Calculated properties

DFT (r2SCAN) run on InBN2 (No. 187) finished: density of states N(E) averaged over approximately EF ± 0.2 eV = 0.121 states/eV per atom
MACE-MPA-0 (machine-learned potential) run on cubic InN finished: mean atomic volume = 16 Å³/atom; vs measured: InN (P63mc): volume = 15.39 Å³/atom (diffraction)
DFT (r2SCAN) run on RuTiPb2O6 (No. 87), ε_[001] = -1.6%, uniaxial finished: mean atomic volume = 12 Å³/atom
PBE+rVV10L run on NbNaSeS (No. 187), ε_[0001] = -1.5%, uniaxial finished: me* = 0.54 m_e
DFT (r2SCAN) run on PtSi (Pm-3m), at 1.5 GPa (remark: without LO-TO splitting) finished: maximum zone-center phonon frequency (no LO-TO splitting) = 90 1/cm
DFT (PBEsol) run on Ag3CuNi2Sn2 (Pm), +2% uniaxial strain along [001] (remark: doubtful: the average over energy may be far from the value at the Fermi level itself, and can even change the other way) finished: density of states N(E) averaged over approximately EF ± 0.2 eV = 0.444 states/eV per atom
r2SCAN+D4 run on Be2MgAs2 (No. 164) finished: lowest Γ-point phonon frequency excluding acoustic modes (imaginary reported as negative) = 105.4 1/cm, average ε∞ = 9.366, directionally averaged long-wavelength refractive index = 3.060, extraordinary minus ordinary refractive index = 0.017
PET-MAD-S 1.6 (machine-learned potential) run on In3PAsSb (No. 156) finished: arithmetic mean of the Voigt and Reuss shear moduli = 24.09 GPa, modulus of elasticity (Hill average) = 62.78 GPa, C11 = 87.92 GPa, C12 = 36.73 GPa, C13 = 31.99 GPa, C33 = 101.0 GPa
WC run on TaAs (I41md) finished: computed band gap = 0.0 eV
DFT (PBE) run on BaSrTi2S6 (P-6m2) (remark: doubtful) finished: density of states N(E) averaged over approximately EF ± 0.2 eV = 0.200 states/eV per atom
PET-MAD-S 1.6 (machine-learned potential) run on Al2GaCl9 (No. 164) finished: mean atomic volume = 26 Å³/atom
HSE06@PBE run on Al2TeSe (Cm) finished: computed minimum direct band gap = 1.681 eV
PBE+D3(BJ) run on Ga3PAsSb (Cm) finished: mean atomic volume = 24 Å³/atom
DFT (PBEsol) run on ZrAl2SrO6 (No. 155) finished: a = 5.251 Å, cell parameter along the c axis = 12.72 Å, mass density = 5.393 g/cc, average distance from each atom to its closest neighbor = 1.952 Å, smallest first-neighbour distance of oxygen = 1.850 Å, longest O bond length in the first coordination shell = 2.063 Å
HSE06@PBE run on MgKSb (No. 129) finished: computed band gap = 2.0 eV
PET-MAD-S 1.6 (machine-learned potential) run on CaAg2NI (No. 123) finished: E_form = -0.3 eV per atom
PBE+D3(BJ) run on Ga4SeS3 (No. 156), ε_[1-100] = +1.2%, uniaxial finished: a = 3.680 Å, cell parameter along the c axis = 15.54 Å, mass density = 4.169 g/cc, average distance from each atom to its closest neighbor = 2.389 Å, smallest first-neighbour distance of selenium = 2.450 Å, longest Se bond length in the first coordination shell = 2.455 Å
r2SCAN+D3(BJ) run on Mo3TaS7Te (No. 8), (100) plane strained biaxially by -1% finished: longest S bond length in the first coordination shell = 2.448 Å, strain perpendicular to the (100) plane = 0.373 %
SevenNet-0 (machine-learned potential) run on Al2CoRh (No. 225) finished: polycrystalline longitudinal sound velocity = 5.918 km s⁻¹, speed of sound (shear waves, polycrystal) = 2.484 km s⁻¹, Debye temperature ΘD from the average sound velocity = 358.3 K
DFT (PBEsol) run on NiKCsF6 (No. 216) finished: me* = 3.63 m_e
PET-OMAD-S (machine-learned potential) run on chalcopyrite AlCuSe2, (001) plane strained biaxially by +3% finished: mean atomic volume = 22 Å³/atom; vs measured: unstrained AlCuSe2 (I-42d): volume = 21.54 Å³/atom (diffraction)
HSE06@PBE run on SnGeSe2 (No. 8) finished: computed band gap = 0.3 eV
MACE-MPA-0+D3(BJ) (machine-learned potential) run on ScYAlN3 (P3m1) finished: mean atomic volume = 11 Å³/atom
DFT-LDA run on MoWNb2Se8 (No. 44) finished: E_form = -0.7 eV per atom